Calculated properties

PET-OMat-S (machine-learned potential) gives RuPtCoAl<sub>3</sub> [P4mm] a V/N of 13 Å3/atom.
PBEsol predicts that Ti<sub>2</sub>TaC [P6<sub>3</sub>/mmc] has a V/N of 14 Å3/atom.
optPBE-vdW gives Pb2HgSTeSe [Cm] a V/N of 30 Å3/atom.
r²SCAN+SOC predicts that Hf<sub>2</sub>RuAl<sub>3</sub> [P6<sub>3</sub>/mmc] (+3.6% uniaxial strain along [11-20]) has a V/N of 17 Å3/atom.
PET-OMat-S (machine-learned potential) predicts that LuMoO<sub>4</sub> [C2/c] has a V/N of 12 Å3/atom.
r2SCAN predicts that In<sub>2</sub>Ga<sub>3</sub>Al<sub>3</sub>Sb<sub>8</sub> [P3m1] has a V/N of 31 Å3/atom.
MACE-MPA-0 (machine-learned potential) gives MgPd<sub>4</sub>Ag<sub>4</sub> [I4/mmm] (+1.5% biaxial strain in the (110) plane) a V/N of 17 Å3/atom.
MACE-MPA-0+D3(BJ) (machine-learned potential) gives MgSnP<sub>2</sub>O<sub>8</sub> [C2/m] a V/N of 12 Å3/atom.
PBEsol gives Be<sub>2</sub>ZnCd<sub>2</sub>SSe<sub>4</sub> [Cm] (Cm order with 67% unlike pairs) a V/N of 21 Å3/atom.
SevenNet-0 (machine-learned potential) predicts that Cs4SrCaMg2Bi4 [P1] (remark: doubtful: it relaxed to a cell whose proportions differ from the given one's by over 8%) has a V/N of 44 Å3/atom.
PET-OMat-S (machine-learned potential) gives Co<sub>2</sub>PtSiO<sub>4</sub> [Fmm2] a V/N of 13 Å3/atom.
PBEsol gives bcc Fe [Im-3m] (spins parallel) a V/N of 11 Å3/atom. In experiments on Fe (Im-3m), the volume is 11.77 Å³/atom (300 K, diffraction).
MACE-MPA-0 (machine-learned potential) predicts that HfZrTiNi<sub>4</sub>As<sub>3</sub>P [Pm] has a V/N of 15 Å3/atom.
r2SCAN gives A15 Ti<sub>3</sub>Ir (+2.25% uniaxial strain along [110]) a V/N of 16 Å3/atom. Experimentally, unstrained Ti3Ir (Pm-3n) has a volume of 15.64 Å³/atom (diffraction).
PBEsol predicts that Nb<sub>4</sub>TaC<sub>4</sub> [I4/m] has a V/N of 12 Å3/atom.
PBEsol predicts that Ru<sub>4</sub>Mo<sub>3</sub> [I4/mmm] has a V/N of 15 Å3/atom.